DFT results

compound, space group, system, method, average volume per atom [Å3/atom], experiment
Pu1 Rh3, No. 221, (111)-plane biaxial strain: +2.4%, DFT (PBEsol), 15.6, unstrained Pu1 Rh3 (Pm-3m): volume = 16.11 Å³/atom (diffraction)
Cu1 La2 Mn1 Si4, No. 38, -, DFT (PBEsol), 18.3, -